Simulation summary

Task: estimate the PET-OMat-S (machine-learned potential) result for hexagonal Si2W (P6_422, No. 181).
Answer: Hill shear modulus 129.9 GPa, E_VRH 324.1 GPa, c11 395.9 GPa, c12 84.41 GPa, c13 150.6 GPa and c33 368.9 GPa
When Si2W (I4/mmm) is measured, the shear modulus is 204 GPa. When Si2W (tetragonal, I4/mmm) is measured, the Young's modulus is 438 GPa.

Q: What does HSE06 hybrid DFT give for rhombohedral PbSe2Sn (R-3m, No. 166)?
A: The calculated smallest direct gap is 0.353 eV.